We ran TPSS on Mg$_{2}$AsTe$_{2}$ (space group P6$_{3}$/mmc, #194) (at 6 GPa) and found that its mean atomic volume is 23 Å3/atom.

When SnZrO3 (space group Pm-3m) (started as Pm-3m) is calculated with RPBE, the mean atomic volume is 15 Å3/atom.

When CaH$_{12}$O$_{6}$Cl$_{2}$ (space group P321, #150) is calculated with SevenNet-l3i5 (machine-learned potential), the mean atomic volume is 10 Å3/atom. Experiment gives CaH12O6Cl2 (P321) a volume of 10.11 Å³/atom (diffraction).

When GaAl$_{2}$N$_{3}$ (space group Cm, #8) (+3.6% biaxial strain in the (001) plane) is calculated with PBE, the mean atomic volume is 12 Å3/atom.

We ran PET-OMat-S+D3(BJ) (machine-learned potential) on PSe (space group P-3m1) and found that its mean atomic volume is 19 Å3/atom.

When CuInSn (space group I4mm, #107) is calculated with PBE, the mean atomic volume is 22 Å3/atom.

When beta-strontium cyanamide is calculated with PBEsol, the mean atomic volume is 17 Å3/atom. When SrCN2 (R-3m) is measured, the volume is 17.12 Å³/atom (293 K, diffraction).

We ran LDA on HfZrSnSe$_{6}$ (space group P3m1, #156) and found that its mean atomic volume is 24 Å3/atom.

When CsCl-type ZrIr is calculated with SevenNet-0 (machine-learned potential), the mean atomic volume is 18 Å3/atom. In the lab, it shows a volume of 18.26 Å³/atom (diffraction).

We ran GFN1-xTB (tight binding) on ordered Sn$_{0.1}$Si$_{0.4}$Ge$_{0.5}$ (space group R3m, #160) (-1.5% biaxial strain in the (10-10) plane) and found that its mean atomic volume is 24 Å3/atom.

We ran rev-vdW-DF2 on ordered Sn$_{0.25}$Ge$_{0.75}$Se$_{0.75}$Te$_{0.25}$ (space group Pm, #6) and found that its mean atomic volume is 26 Å3/atom.

We ran PBEsol+U on HfZr2TiO8 (space group P-4m2) and found that its mean atomic volume is 11 Å3/atom.

When Ba$_{2}$TiPbO$_{6}$ (space group Amm2, #38) (-4.5% uniaxial strain along [100]) is calculated with MACE-MPA-0+D3(BJ) (machine-learned potential), the mean atomic volume is 15 Å3/atom.

When ordered Ge$_{0.375}$Si$_{0.625}$ (space group Cm, #8) (at 8 GPa) is calculated with SevenNet-l3i5 (machine-learned potential), the mean atomic volume is 20 Å3/atom.

We ran PET-OMAD-S+D3(BJ) (machine-learned potential) on Pb$_{2}$ZrSnO$_{6}$ (space group Pmm2, #25) and found that its mean atomic volume is 14 Å3/atom.

When cubic cesium hexafluoroaluminate (space group Fm$\bar{3}$m, #225) (-1% uniaxial strain along [111]) is calculated with PBE, the mean atomic volume is 21 Å3/atom. In experiments on unstrained Cs3AlF6 (Fm-3m), the volume is 20.26 Å³/atom (diffraction).

When ordered Sn$_{0.75}$Ge$_{0.25}$O (space group C2/m, #12) (+1.5% uniaxial strain along [001]) is calculated with rev-vdW-DF2, the mean atomic volume is 17 Å3/atom.

We ran PBEsol on Ru$_{3}$Ni (space group Pmmm, #47) (at 7.5 GPa) and found that its mean atomic volume is 12 Å3/atom.

We ran PBE+D3(BJ) on ScTaCl$_{8}$ (space group P2, #3) and found that its mean atomic volume is 26 Å3/atom.

When ordered Sc$_{0.25}$Ga$_{0.25}$Al$_{0.5}$N (space group Cm, #8) (at 2.5 GPa) is calculated with PBEsol, the mean atomic volume is 12 Å3/atom.

We ran PBE on MgZn3Cd2O6 (space group Cm) (-1% biaxial strain in the (100) plane) and found that its mean atomic volume is 14 Å3/atom.

We ran LDA on Zn3S2Te (space group P3m1) and found that its mean atomic volume is 21 Å3/atom.

When Mn$_{3}$RhN (space group Pm$\bar{3}$m, #221) (+2.4% biaxial strain in the (001) plane) is calculated with SevenNet-0 (machine-learned potential), the mean atomic volume is 12 Å3/atom.

When trizinc diantimonide (Zn$_{3}$Sb$_{2}$) (space group Pn$\bar{3}$m, #224) is calculated with PBE+D3, the mean atomic volume is 25 Å3/atom.